Computed values

Compound, Symmetry, Case, Method, Remark, Maximum zone-center phonon frequency (no LO-TO splitting) [cm⁻¹], measured
BAlN₂, P4̄m2, -, DFT-PBEsol, without LO-TO splitting, 938, -
LiCdF₃, Pm3̄m, -, DFT-PBEsol, without LO-TO splitting, 472, -
ZnSnO₃, R32, -, PBE+D3(BJ), without LO-TO splitting, 608, -
Ag₂InSn, P6̄m2, -, PET-MAD-S 1.6 (machine-learned potential), without LO-TO splitting, 138, -
C11b NbSi₂, -, -, PET-OMat-S (machine-learned potential), without LO-TO splitting, 329, -
MoReS₄, -, "2D sheet, +1.6% biaxial strain in its plane", DFT-PBE, without LO-TO splitting, 412, -
Fe₂Co₃Pd₃, Pmmm, -, EAM (force field), without LO-TO splitting, 260, -
Mg3ZnO4, Cmmm, -0.8% uniaxial strain along [010], DFT-PBE, without LO-TO splitting, 550, -
TiGe, F4̄3m, -, DFT-PBEsol, without LO-TO splitting, 254, -
CdPbTe2, P3m1, -, DFT-PBEsol, without LO-TO splitting, 145, -
GaN, -, -, DFT-PBE, without LO-TO splitting, 654, "highest zone-centre phonon 692 cm⁻¹ (300 K, inelastic x-ray scattering)"
MnVP₂, P3̄m1, -, SevenNet-0 (machine-learned potential), doubtful: it relaxed to a cell whose proportions differ from the given one's by over 8%; without LO-TO splitting, 368, -
In₄P₃As, Amm2, -, DFT-r2SCAN, without LO-TO splitting, 322, -
Sr2HfTiO6, C2/m, -, DFT (LDA), without LO-TO splitting, 852, -
Cd₂SSe, P3m1, -3% biaxial strain in the (0001) plane, MACE-MPA-0 (machine-learned potential), without LO-TO splitting, 252, -
Al₆P₂As₃Sb, Cm, -, PET-OMAD-S (machine-learned potential), without LO-TO splitting, 418, -
MgCd3Zn2O6, Cm, -, SevenNet-l3i5 (machine-learned potential), without LO-TO splitting, 518, -
In₄GaSb₂As₃, R3m, -, PET-OMat-S (machine-learned potential), without LO-TO splitting, 232, -
AgCuCl₂, P3m1, at 2 GPa, PET-OMAD-S (machine-learned potential), without LO-TO splitting, 297, -
InSe, -, "2D sheet, +1% biaxial strain in its plane", DFT-r2SCAN, without LO-TO splitting, 226, -
C, Fd-3m, -, BLYP, without LO-TO splitting, 1266, "highest zone-centre phonon 1331 cm⁻¹ (diamond, Raman)"
zinc-blende GaAs, F-43m, +1% biaxial strain in the (110) plane, GFN1-xTB (tight binding), without LO-TO splitting, 211, "unstrained GaAs (F-43m): highest zone-centre phonon 269.1 cm⁻¹ (polycrystal, 295 K, micro-Raman)"
Zr₂Fe₂AsI, R3m, -, MACE-MPA-0 (machine-learned potential), without LO-TO splitting, 246, -
VHfCN, P4/mmm, -, SevenNet-l3i5 (machine-learned potential), without LO-TO splitting, 614, -
TaWO4, Cmmm, -, DFT-r2SCAN, without LO-TO splitting, 700, -
NdAuPb, P63mc, -, MACE-MPA-0 (machine-learned potential), without LO-TO splitting, 126, -
Cu₃In₂ScO₆, P3̄m1, -, DFT-PBEsol, without LO-TO splitting, 729, -
LaB₆, Pm3̄m, on the lattice of EuB6, DFT-PBEsol, without LO-TO splitting, 1291, "unstrained LaB6 (Pm-3m): highest zone-centre phonon 1256 cm⁻¹ (single crystal, A1g mode, highest of the Raman-active modes, Raman scattering)"
AgAl, P6̄m2, +2.4% biaxial strain in the (0001) plane, DFT-PBEsol, without LO-TO splitting, 258, -
LuScSi₂O₇, C2, -, DFT-PBEsol, without LO-TO splitting, 1079, -
S, P3₁21, -, DFT-PBEsol, without LO-TO splitting, 472, "S (orthorhombic (rhombic), Fddd): highest zone-centre phonon 477 cm⁻¹ (100 K, Raman-active Ag internal mode, Raman scattering)"
HfSSe, P3m1, -, PET-OMat-S+D3(BJ) (machine-learned potential), without LO-TO splitting, 305, -